DFT results

Q: What does r2SCAN+rVV10 give for zirconium nitride fluoride (space group R-3m)?
A: The ρ is 5.30 g cm⁻³ and the atomisation energy per atom is 6.65 eV/atom.

Task: estimate the r2SCAN result for Mn3Hf2N5 (space group R-3m).
Answer: cell volume per atom 11.1 Å³/atom

Q: What does r2SCAN give for B20-type manganese monogermanide?
A: The formation energy from the elements is -0.07 eV/atom.

Q: What does r2SCAN give for CsZr9Se12 (space group P-62m)?
A: The bulk modulus B is 39 GPa.

Q: What does r2SCAN+rVV10 give for LiBaGaAl2N4 (space group P42/m)?
A: The shear modulus μ is 91 GPa and the E-modulus is 224 GPa.

Q: What does r2SCAN+rVV10 give for nickel thiogallate (space group P-3m1)?
A: The shear modulus μ is 27 GPa and the E-modulus is 68 GPa.

Q: What does r2SCAN+rVV10 give for LaAlN2 (space group P4/nmm)?
A: The net magnetization is 0.00 Bohr magnetons per atom.

Q: What does r2SCAN give for CsTa8B2Te8 (space group P422)?
A: The formation energy from the elements is -0.61 eV/atom.

Q: What does r2SCAN give for the (011) surface of KAl3O5 (space group P212121)?
A: The γ_surf is 1.14 J m⁻².

Task: estimate the HSE06 result for Cs2LaSmS4 (space group Pmma) (remark: 4f levels left out).
Answer: calculated electronic band gap 3.23 eV

Task: estimate the r2SCAN result for a neutral missing O atom (VO) in MgInAlO4 (space group P4_122).
Answer: net moment change per monovacancy (ΔM_vac) 0.00 Bohr magnetons

Task: estimate the r2SCAN+rVV10 result for thorium ditelluride (space group P-3m1).
Answer: bulk modulus B 21 GPa

Task: estimate the r2SCAN result for bismuth sesquioxide (space group C2).
Answer: bulk modulus B 34 GPa
In the lab, Bi2O3 (alpha, monoclinic, P21/c) shows a bulk modulus of 85.4 GPa (powder, 300 K, high-pressure synchrotron XRD).

Task: estimate the an estimate of Ce³⁺'s light (PBEsol ΔSCF and a learned potential's force constants) result for CaGdLuO4 (space group Imma).
Answer: Ce(III) luminescence Stokes shift (est.) 0.31 eV and estimated FWHM of each of the two Ce³⁺ emission bands at room temperature 233 meV

Task: estimate the r2SCAN result for TiCoGa5 (space group P4/mmm).
Answer: formation energy from the elements -0.32 eV/atom

Q: What does r2SCAN+U give for Sr8Cu4(AsO4)7(CO3)F (space group Pm)?
A: The net magnetization is 0.00 Bohr magnetons per atom.